DFT results

[rSCAN] Cd3P2 (space group No. 224) (remark: doubtful): N(E) within ~0.2 eV of EF = 0.053 states/eV per atom
[DFT-PBE] YTiO3 (space group No. 194): N(E) within ~0.2 eV of EF = 0.518 states/eV per atom, spin polarization near EF = 48.91 %, maximum site-projected spin moment = 0.192 μB [observed: YTiO3 (Pnma): ordered moment = 0.753 μB (for Ti, 2 K, neutron powder diffraction)]